Calculated properties

crystal & space group & method & volume [Å³ per atom] & expt. \\
\hline
tetragonal AlZn2CuSe4 & I-42m, No. 121 & r2SCANh & 22.1 & - \\
orthorhombic Ga3PdSr & Cmcm, No. 63 & DFT-r2SCAN & 20.1 & - \\
Ti4WC4N & R-3m & DFT-r2SCAN & 10.0 & - \\
SrAl2Si2O8 & C2/c & DFT-r2SCAN & 13.5 & - \\
marcasite FeS2 & Pnnm, No. 58 & r2SCAN+rVV10 & 13.4 & volume 13.61 Å³/atom (diffraction) \\
Na3CuTe2 & Pnma & r2SCAN+rVV10 & 26.5 & - \\
KPd6Se2 & P4/mmm & DFT-r2SCAN & 19.0 & - \\
Ta6RhAu & Pm-3 & DFT-r2SCAN & 17.3 & - \\
Al5Gd3O12 garnet & - & DFT-r2SCAN & 11.1 & - \\
1H-CaAlSi & P-6m2 & rev-vdW-DF2 & 21.9 & - \\
monoclinic Ni4Ge3Si & P21/m, No. 11 & DFT-r2SCAN & 12.9 & - \\
tetragonal Ru2Ba3O7 & I4/mmm, No. 139 & DFT-r2SCAN & 14.4 & - \\
tellurantimony (Sb2Te3) & - & vdW-DF-cx & 31.9 & volume 31.97 Å³/atom (302 K, diffraction) \\
cubic Ni6MnAs & Fm-3m, No. 225 & DFT-r2SCAN & 11.2 & - \\
Cd4ZnSe5 & I-4 & r2SCAN+rVV10 & 27.1 & - \\
monoclinic MoNb2Ti3 & C2/m, No. 12 & DFT-r2SCAN & 17.1 & - \\